InLu3O6 (R3) by r2SCAN meta-GGA -> total magnetic moment per atom 0.00 μB per atom
rock salt manganous oxide (Fm-3m) by r²SCAN+U -> volume per atom 11.0 Å³/atom; vs experimental value: volume = 11.02 Å³/atom (diffraction)
Mg2Pb (Fm-3m) by GGA-PBE -> mass per unit volume 5.12 g/cm3, E_hull (compound itself excluded from the hull) -1 meV/atom, cohesive energy per atom 2.04 eV/atom, Fermi-level density of states 0.10 per eV per atom; vs experimental value: density = 5.1 g/cm³ (antifluorite)
Al4PaTh3 (Pm) by r2SCAN meta-GGA (remark: the magnetic order is undecided) -> total magnetic moment per atom 0.00 μB per atom